DFT results

1. RuPdP [F-43m]: MS0 volume 14.1 Å³ per atom
2. β-MoO₃ [No. 14]: HSE06 volume 13.8 Å³ per atom [experiment: MoO3 (Pnma): volume 12.69 Å³/atom (diffraction)]
3. LiKGeCl₆ [No. 216]: vdW-DF volume 26.0 Å³ per atom
4. BeTe [F-43m]: PBEsol volume 22.1 Å³ per atom
5. ordered YSi₁.₅Ge₀.₅ [No. 20]: BEEF-vdW volume 19.9 Å³ per atom
6. Zr5In [Cmmm]: HSE06 volume 22.8 Å³ per atom
7. MgBaSeS [No. 25]: LDA volume 25.7 Å³ per atom
8. AgPdO₂ [No. 166]: TM volume 13.4 Å³ per atom
9. AlGaSc₂N₄ [No. 156]: r2SCAN volume 12.6 Å³ per atom
10. WMoO₅ [No. 107]: HSE06 volume 17.3 Å³ per atom
11. Al₂BiLaO₆ [No. 44], under uniaxial strain of +3% in the [100] direction: SevenNet-0 (machine-learned potential) volume 11.5 Å³ per atom
12. InLi₂Br₃ [No. 115], pressurized to 4 GPa: BEEF-vdW volume 24.6 Å³ per atom
13. NaCl-type YS: mBEEF volume 21.2 Å³ per atom [experiment: volume 20.65 Å³/atom (diffraction)]
14. orthorhombic MoB, under biaxial strain of -0.8% in the (001) plane: PBEsol volume 10.1 Å³ per atom [experiment: unstrained MoB (I41/amd): volume 10.23 Å³/atom (diffraction)]
15. Ba2CuZn [R3m]: r2SCAN volume 38.0 Å³ per atom
16. Hf3S5Se [R3]: rVV10 volume 23.3 Å³ per atom